Simulation summary

L21 Co$_{2}$FeSi, under biaxial strain of +1.5% in the (001) plane
functional: DFT (PBEsol)
V/N: 11 Å³/atom

NiSnF$_{6}$ (R$\bar{3}$), at 5 gigapascals
functional: PBEsol+U
V/N: 12 Å³/atom
lab value: NiSnF6 (R-3) at ambient pressure: volume = 13.18 Å³/atom (diffraction)

ordered CaGaAlSe$_{1.5}$S$_{2.5}$ (P1)
functional: r2SCAN meta-GGA
V/N: 24 Å³/atom

Sn2SeTe (Pmmn)
functional: r2SCAN meta-GGA
V/N: 30 Å³/atom

Ag2CdSiSeTe3 (Cm)
functional: DFT-LDA
V/N: 29 Å³/atom

ordered Sc$_{0.5}$Al$_{0.5}$N (R$\bar{3}$m), under biaxial strain of +1% in the (0001) plane
functional: MACE-MPA-0 (machine-learned potential)
V/N: 10 Å³/atom

ordered Mg$_{0.5}$Zn$_{0.5}$Se (P$\bar{4}$m2), under biaxial strain of +2.25% in the (001) plane
functional: PET-OMat-S (machine-learned potential)
V/N: 26 Å³/atom

zinc-blende GaN (F-43m), at 4 GPa
functional: HSE06 hybrid DFT
V/N: 11 Å³/atom
lab value: GaN (P63mc) at ambient pressure: volume = 11.52 Å³/atom (diffraction)

GaNbO4 (F-43m)
functional: DFT (PBEsol)
V/N: 25 Å³/atom
lab value: GaNbO4 (C2): volume = 12.59 Å³/atom (diffraction)

BaCu$_{4}$As$_{2}$ (Cmmm), at 5 gigapascals
functional: PET-OMAD-S (machine-learned potential)
V/N: 17 Å³/atom
lab value: BaCu4As2 (R-3m) at ambient pressure: volume = 18.09 Å³/atom (diffraction)

GaAlInB2N5 (Cm)
functional: DFT-LDA
V/N: 9 Å³/atom

rutile SnO2 (P42/mnm)
functional: OFR2
V/N: 12 Å³/atom
lab value: volume = 11.91 Å³/atom (diffraction)

wurtz-stannite MgCu$_{2}$SiS$_{4}$
functional: HSE06 hybrid DFT
V/N: 19 Å³/atom
lab value: volume = 18.83 Å³/atom (293 K, diffraction)

CsAgMgTe$_{2}$ (I$\bar{4}$m2)
functional: PBEsol+D3
V/N: 31 Å³/atom

ScCuAg (I4mm)
functional: DFT-LDA
V/N: 16 Å³/atom

KBa$_{2}$BiO$_{5}$ (Immm), under biaxial strain of -1% in the (010) plane
functional: MACE-MPA-0 (machine-learned potential)
V/N: 20 Å³/atom

ordered Sr$_{2.5}$Ca$_{0.5}$Ag$_{2}$Zn (C2/m)
functional: DFT (PBEsol)
V/N: 28 Å³/atom

Ag$_{2}$CaPbBr$_{6}$ (R3)
functional: PET-OMAD-S (machine-learned potential)
V/N: 30 Å³/atom

Na$_{2}$YSbS$_{4}$ (P2/m)
functional: r2SCAN meta-GGA
V/N: 23 Å³/atom

Sc$_{4}$InN$_{2}$S (P$\bar{6}$m2)
functional: PET-MAD-S 1.6 (machine-learned potential)
V/N: 16 Å³/atom

CdAlSbTe (R3m)
functional: DFT (PBEsol)
V/N: 31 Å³/atom

ordered Hg$_{0.5}$Zn$_{0.5}$S (Cm)
functional: HSE06 hybrid DFT
V/N: 23 Å³/atom

CdGa$_{4}$P$_{4}$Se (R3m), [0001] axis strained uniaxially by +0.5%
functional: MACE-MPA-0 (machine-learned potential)
V/N: 22 Å³/atom

Ta$_{2}$Ag (P4/nmm)
functional: vdW-DF3-opt2
V/N: 18 Å³/atom

Al$_{5}$Ge (Cmmm)
functional: r2SCAN+D3(BJ)
V/N: 16 Å³/atom

SnGe$_{2}$C (R3m), under biaxial strain of +1% in the (0001) plane
functional: PET-OMAD-S (machine-learned potential)
V/N: 19 Å³/atom

NbAs (I41md)
functional: r2SCAN meta-GGA
V/N: 18 Å³/atom
lab value: volume = 17.39 Å³/atom (diffraction)

NaCaCdInBr$_{6}$ (R3)
functional: r2SCAN meta-GGA
V/N: 32 Å³/atom

ordered MgAs$_{0.5}$P$_{3.5}$ (P1)
functional: PET-MAD-S 1.6 (machine-learned potential)
V/N: 20 Å³/atom

Ti$_{2}$IrSi$_{2}$ (Immm)
functional: DFT (PBEsol)
V/N: 15 Å³/atom

zinc-blende Si$_{0.5}$Ge$_{0.5}$, under biaxial strain of +2.4% in the (111) plane
functional: HSE06 hybrid DFT
V/N: 22 Å³/atom

Zr$_{6}$RhSn (Pm$\bar{3}$)
functional: PET-OMat-S (machine-learned potential)
V/N: 21 Å³/atom